DFT results

crystal & space group & system & functional & remark & result & experiment \\
\hline
MgZnHF3 & Cmcm & (110) surface, 13.5 Å film & DFT (PBEsol) & - & computed min. direct gap 5.090 eV & - \\
Al$_2$Ru$_4$NbTi & R$\bar{3}$m & point defect Mo$_\text{Nb}$, 1 in 4 & DFT (r2SCAN) & - & lattice constant a 4.311 angstrom; cell length c 21.10 angstrom; mean dopant-site bond length (CN = 8) 2.614 angstrom; volumetric strain based on volume per atom -0.433 % & - \\
Ru$_6$MoW & P$\bar{6}$m2 & neutral point defect V$_\text{Ru}$ (site 2 of 2), 24-atom cell, from the pure elements & WC & doubtful: it includes the strain energy of another functional's geometry & ΔE$_f$ 2.93 eV & - \\
Ti & - & (10-10) film, about 11 Å thick, with Nb for the outermost Ti & WC & - & D(E) averaged from about 0.2 eV below to about 0.2 eV above E$_F$ 1.325 states/eV per atom & - \\
(100)-oriented Cu$_5$Ir surface & C2/m & 6.3 Å film & DFT (PBE) & - & WF 5.07 eV & - \\
AlCo3 & Pm-3m & - & DFT (PBEsol) & - & net magnetization 0.96 μB/atom & - \\
rhombohedral WS$_2$ & - & two-dimensional (2D) nanosheet, 1 layer & r2SCAN+rVV10 & - & VBM depth below vacuum 5.89 eV & WS2 (R3m): ionisation energy 5.74 eV (film, 1 layer) \\
NiRu$_5$ & Pmn2$_1$ & - & PET-OMat-S (machine-learned potential) & - & lowest optical phonon frequency at Γ (imaginary shown as negative) 83.96 1/cm & - \\
Pd$_3$Na & I4/mmm & point defect In$_\text{Pd}$ (site 1 of 2), 1 in 24 & DFT (PBEsol) & - & lattice constant a 3.969 angstrom; cell length c 7.890 angstrom; mean dopant-site bond length (CN = 12) 2.827 angstrom; volumetric strain based on volume per atom 1.340 % & - \\
(010)-oriented Nb$_2$O$_5$ surface & Pmmn & 19.3 Å film & DFT (r2SCAN) & - & average distance from each atom to its closest neighbor 1.859 angstrom; vertical distance between the film's topmost and bottommost nuclei 17.50 angstrom; minimum interatomic distance 1.778 angstrom & - \\
W2Mo2S3Te5 & Pm & neutral Te-on-S antisite (site 2 of 3), 24-atom cell & rev-vdW-DF2 & - & mean radial displacement of the defect's first coordination shell (positive outward) 0.067 angstrom; largest displacement magnitude among host-lattice atoms 0.068 angstrom & - \\
MoTaS$_2$Se$_2$ & R3m & - & rev-vdW-DF2 & doubtful & D(E) averaged from about 0.4 eV below to about 0.4 eV above E$_F$ 0.352 states/eV per atom & - \\
C15 ZrZn2 & Fd-3m & neutral Zr vacancy, 24-atom cell & DFT (PBE) & doubtful & D(E) averaged from about 0.4 eV below to about 0.4 eV above E$_F$ 0.783 states/eV per atom & - \\
(110)-oriented thortveitite-type Y$_2$Si$_2$O$_7$ surface & - & 10.8 Å film & HSE06@PBE & - & electron affinity (EA) 1.78 eV & - \\
(100)-oriented SnMg$_2$O$_4$ surface & Pbam & 7.8 Å film & DFT (PBE) & - & computed bandgap energy 1.73 eV & - \\
Au$_2$Th & P6/mmm & neutral point defect Au$_\text{Th}$, 36-atom cell & DFT (r2SCAN) & - & D(E) averaged from about 0.4 eV below to about 0.4 eV above E$_F$ 0.635 states/eV per atom & - \\
(010)-oriented Sc$_3$Lu$_2$N$_5$ surface & Immm & 6.9 Å film & PET-OMAD-S+D3(BJ) (machine-learned potential) & - & E$_{surf}$ 1.84 J m⁻² & - \\
CaGe$_2$ & P$\bar{3}$m1 & - & LAK & - & computed bandgap energy 0.00 eV & - \\
Ru$_2$TiGeO$_8$ & Immm & - & DFT (PBEsol) & doubtful & V/N 10.4 Å3/atom & - \\
RuNiGe2 & Pmn21 & - & DFT (PBE) & - & formation enthalpy -0.30 eV per atom & - \\
W2MoSi6 & Immm & - & DFT (PBE) & - & V/N 13.6 Å3/atom & - \\
NbZrHfN$_3$ & Imm2 & - & PET-OMat-S (machine-learned potential) & - & lowest optical phonon frequency at Γ (imaginary shown as negative) 103.4 1/cm & - \\
Pt$_2$LaSi$_2$ & P4/nmm & - & PET-MAD-S 1.6 (machine-learned potential) & - & formation enthalpy -1.19 eV per atom & - \\
Pt$_3$Sc & - & (111) thin film, about 9 Å thick & DFT (PBE) & - & D(E) averaged from about 0.2 eV below to about 0.2 eV above E$_F$ 0.969 states/eV per atom & - \\